DFT results

## Hf3TaN4 (Pmm2)
r2SCAN results
longest Hf bond length in the first coordination shell: 2.274 Å

## copper indium cobalt selenide Cu2InCoSe4 (I-42m)
PBEsol results
compression modulus: 72 GPa

## Cr-Rh compound CrRh2 (Immm)
MACE-MPA-0 (machine-learned potential) results
remark: not the ground state
compression modulus: 228 GPa

## cobalt sulfide CoS (P4/nmm)
GAM results
theoretical band gap E_g: 0.00 eV

## Si (C2/m), -1% uniaxial strain along [100]
spline MEAM (force field) results
average volume per atom: 20.2 Å³/atom
experimental value: unstrained Si (Fd-3m): volume 20.02 Å³/atom (diffraction)

## Lu4O4S3 (Amm2)
MACE-MPA-0+D3(BJ) (machine-learned potential) results
average volume per atom: 15.5 Å³/atom

## MgNbCo2 (P4/mmm), on the lattice of MgNbPt2
PET-OMat-S (machine-learned potential) results
lowest zone-center optical phonon frequency (negative if imaginary): 85.71 cm^-1

## BBaBrO3Pb (P3)
r2SCAN results
average volume per atom: 23.2 Å³/atom